First-principles data

| formula | space group | system | functional | remark | result | measured |
|---|---|---|---|---|---|---|
| cubic RbK2P | No. 225 | (110) facet, 16.8 Å film | hybrid DFT (HSE06) | - | mean distance to the nearest neighbour 3.389 Å; distance between the film's outermost nuclei 15.16 Å; shortest distance between two atoms 3.342 Å | - |
| RbKZn2P2 | P-3m1 | (11-20) surface, 8.1 Å film | r2SCAN+rVV10 | - | calculated smallest direct gap 1.709 eV | - |
| hexagonal MnFe6Ga | No. 187 | - | rev-vdW-DF2 | doubtful: it includes the strain energy of another functional's geometry | energy of formation 0.0 eV per atom | - |
| L12 VIr3 | - | Pd-on-vanadium substitution, 1 in 8 | SCAN+rVV10 | - | density of states within about 0.4 eV of the Fermi level 0.676 states/eV per atom | - |
| Pd2Au7 | P-31m | - | PET-OMAD-S (machine-learned potential) | - | shear modulus (Hill average) 30.80 GPa; Young's modulus (Hill average) 87.19 GPa; elastic constant C11 217.7 GPa; elastic constant C12 150.1 GPa; elastic constant C13 144.3 GPa; elastic constant C33 230.6 GPa | - |
| orthorhombic AgBi3O4Br2 | No. 38 | Sn-on-Bi substitution (site 2 of 3), 1 in 9 | PBE0-1/3 | - | calculated widest gap near the Fermi level 2.793 eV; calculated gap between filled and empty levels 2.793 eV; net spin moment of the cell 1 μB; largest spin moment on one atom 0.416 μB | - |
| tetragonal RaPo3 | No. 127 | (100) facet, 4.1 Å film | DFT (r2SCAN) | - | calculated smallest direct gap 0.934 eV | - |
| Cr23C6 | Fm-3m | Mo substituting for Cr (3-fold site), 1 in 23 | DFT (r2SCAN) | - | lattice constant a 10.54 Å; mean distance from the doped site to its 3 nearest neighbours 2.162 Å; change in volume per atom 1.754 % | - |
| orthorhombic CuCoNiS4 | No. 74 | - | DFT-LDA | - | density of states within about 0.4 eV of the Fermi level 0.497 states/eV per atom | - |
| cubic Li3SrNb4O12 | No. 204 | S-on-O substitution, 1 in 24 | vdW-DF-cx | - | density of states within about 0.4 eV of the Fermi level 0.160 states/eV per atom | - |
| tetragonal Sn2TiO4 | No. 135 | Zr-on-Sn substitution, 1 in 8 | DD-RSH-CAM | doubtful | calculated widest gap near the Fermi level 1.736 eV | undoped Sn2TiO4 (P42/mbc): band gap = 1.5 eV (powder, surface photovoltage spectroscopy) |
| spinel Mg2VO4 | - | Mn-on-Mg substitution, 1 in 8 | DFT-LDA | - | density of states within about 0.4 eV of the Fermi level 0.357 states/eV per atom; spin polarisation near the Fermi level 92.69 %; net spin moment of the cell 8.996 μB; largest spin moment on one atom 4.324 μB | - |